DFT results

We ran SCAN on BaCaRuInO6 in F-43m, No. 216 (remark: not the ground state; doubtful) and found that its mh* (harmonic average over directions) is 1.912 m₀.
When COS in R3m, No. 160 (P = 1 GPa) is calculated with G0W0+BSE, the electron–hole binding energy of the lowest direct excitonic state is 3.622 eV, the energy of the first bright exciton is 7.510 eV and the index of refraction n at a wavelength of 589 nm accounting for electron-hole attraction is 1.666. In the lab, COS (R3m) shows a refractive index of 1.574 (film, at 670 nm, 50 K, two-angle laser interferometry).